- Sc2HfO5 (Cmc2_1), uniaxial strain ε = -2.4% along [100]: WC volume 13.2 Å³ per atom
- CdHgSSe (R3m): PBE volume 28.4 Å³ per atom
- Na3PO4 (I-42m): PET-OMat-S (machine-learned potential) volume 14.0 Å³ per atom
- Sr2TiPbO6 (P4/mmm): PBEsol volume 13.5 Å³ per atom
- YNbN2S (P-6m2), uniaxial strain ε = +1% along [0001]: MACE-MPA-0 (machine-learned potential) volume 15.3 Å³ per atom
- TaNb2N3 (I4/mmm): LAK volume 11.1 Å³ per atom
- BaSrPb2O6 (P4/mmm): SevenNet-l3i5 (machine-learned potential) volume 16.2 Å³ per atom
- B2 NiAl (Pm-3m), +1.6% (110) biaxial strain: EAM (force field) volume 11.6 Å³ per atom [experimental value: unstrained NiAl (Pm-3m): volume = 11.96 Å³/atom (diffraction)]
- Ni4AgCuSn2 (R-3m): PBE volume 14.3 Å³ per atom
- Sr2MnAlF9 (P2_1): PBE+U volume 14.4 Å³ per atom
- Li2Sn2C3 (R3m): PBEsol volume 13.9 Å³ per atom
- CsLiNb2O6 (R3): PBE volume 17.7 Å³ per atom
- Zr2TiGeO8 (Cm): SevenNet-0 (machine-learned potential) volume 13.7 Å³ per atom
- SnCd5O6 (P31m): PBEsol volume 16.3 Å³ per atom
- KAgVF6 (F-43m): PBE volume 17.8 Å³ per atom
- CuAu-ordered Ga2PAs (P-4m2): GFN1-xTB (tight binding) volume 23.2 Å³ per atom
- Li6SiWTe8 (P-42m): AM05 volume 36.6 Å³ per atom
- In6Ga6TeS2Se9 (P31m), +3.6% (0001) biaxial strain: PBE+D3(BJ) volume 28.3 Å³ per atom
- SnS2 (Fd-3m), -1% uniaxial strain along [110]: PBEsol volume 23.0 Å³ per atom
- Mg3MnZn2O6 (P3m1), P3m1 ordering, 0% unlike pairs: PBEsol volume 12.1 Å³ per atom
- SnSi2Ge3 (Imm2), +1.2% (001) biaxial strain: SevenNet-0 (machine-learned potential) volume 24.3 Å³ per atom
- ordered In0.75Al0.25N (C2/m), uniaxial strain ε = +2% along [010]: GFN1-xTB (tight binding) volume 13.5 Å³ per atom
- CdSnO3 (Pnma), +1.5% uniaxial strain along [010]: r2SCAN volume 12.3 Å³ per atom
- In2Al5P7 (I-4m2): GFN1-xTB (tight binding) volume 22.8 Å³ per atom